Calculated properties

At the GW (G0W0@PBE) level, InGaP2 (P3m1) (-3% biaxial strain in the (0001) plane) shows a calculated min. direct gap of 1.499 eV. Measurements on unstrained Ga0.5In0.5P (alloy, F-43m) find a band gap of 1.9 eV (298 K, direct, random alloy (disordered Ga/In)).
At the r²SCAN+D3(BJ) level, WMoS2Se2 (Cm) (-0.75% biaxial strain in the (100) plane) (remark: doubtful) shows an electron band mass of 0.61 m0.
At the DFT (PBE) level, Pt3Mg3Sn2 (Pmm2) shows a density of states within about 0.2 eV of the Fermi energy of 0.381 states/eV per atom.
According to DFT (PBE), HfZrO4 (Cmmm) (remark: doubtful: it includes the strain energy of another functional's geometry) has a relative energy vs. the Pmmn polymorph of -19.89 meV atom⁻¹.
At the SevenNet-0 (machine-learned potential) level, IrAgCuIn (Pmmm) shows a V/N of 16.2 Å^3/atom.
At the DFT (PBEsol) level, Mg1 O1 (P4$_{2}$/mnm, #136) (-1% uniaxial strain along [001]) shows a V/N of 12.4 Å^3/atom. Experiment gives unstrained Mg1 O1 (Fm-3m) a volume of 9.44 Å³/atom (diffraction).
At the DFT-LDA level, Mg6CuSb (Amm2) shows a density of states within about 0.2 eV of the Fermi energy of 0.316 states/eV per atom.
According to PET-OMAD-S (machine-learned potential), Ba2 O6 Ti1 Zr1 (P4/mmm, #123) (+1% uniaxial strain along [100]) has an energy relative to the unstrained structure of 1.054 meV atom⁻¹ and a stress along the uniaxial loading direction (positive for tension) of 2.469 GPa.
At the DFT (PBEsol) level, CuPt-ordered InAlP2 (R3m) (-1.2% biaxial strain in the (0001) plane) shows an electron band mass of 0.31 m0.
According to DFT (PBE), Al3 Ga1 N4 (P3m1, #156) has a directionally averaged hole effective mass (harmonic mean) of 0.713 m0.
At the WC level, an isolated sheet of In2 S1 Se1 (remark: doubtful) shows a CBM depth below vacuum of 3.59 eV.
According to DFT (PBE), α-GaAsO$_{4}$ (P3$_{1}$21, #152) has a heat of formation of -1.41 eV atom⁻¹. In experiments on it, the formation enthalpy is -240.6 kcal/mol (298 K).
At the PET-OMAD-S (machine-learned potential) level, Cl1 Cs1 (Pm$\bar{3}$m, #221) (-4.5% biaxial strain in the (110) plane) shows an energy relative to the unstrained structure of 18.57 meV atom⁻¹ and an average in-plane normal stress (+ tensile, − compressive) of -2.247 GPa.
At the DFT (PBEsol) level, Fe6PtPd (P4/mmm) shows a V/N of 12.4 Å^3/atom.
According to optB88-vdW, As3 Hg1 Zn4 (P4/mmm, #123) has a calculated band gap E$_{g}$ of 0.00 eV.
According to SCAN, Hf1 N4 Ti3 (R$\bar{3}$m, #166) (+2% uniaxial strain along [0001], other dimensions held) has a density of states within about 0.2 eV of the Fermi energy of 0.379 states/eV per atom.